DFT results

Within r²SCAN+rVV10, hexagonal elpasolite Cs2NaAlF6 (R-3m) is found to have a formation energy of -3.49 eV per atom.
Within optB86b-vdW, NbOI2Cl (C2, No. 5) is found to have a formation energy of -1.37 eV per atom.
Mo5SiP2 (I4/mcm) was studied in DFT (r2SCAN), where its formation energy equals -0.38 eV per atom.
CsBa2Au2Cd (P4/mmm, No. 123) was studied in DFT (PBE), where its formation energy equals -0.46 eV per atom.
NaTaO3 (R3m, No. 160) was studied in DFT (r2SCAN), where its formation energy equals -2.87 eV per atom. Measurements on NaTaO3 (orthorhombic perovskite, Pnma) find a formation enthalpy of -1378 kJ/mol, or -2.856 eV/atom (powder, 298 K, oxide melt solution calorimetry with thermochemical cycle).
Within DFT (r2SCAN), ScMo2B6 (R-3m) is found to have a formation energy of -0.61 eV per atom.
Within r²SCAN+rVV10, Sr3NbON3 (R3m, No. 160) is found to have a formation energy of -1.62 eV per atom.
Rb2Cu2SiSe4 (C222) was studied in r²SCAN+rVV10, where its formation energy equals -0.76 eV per atom.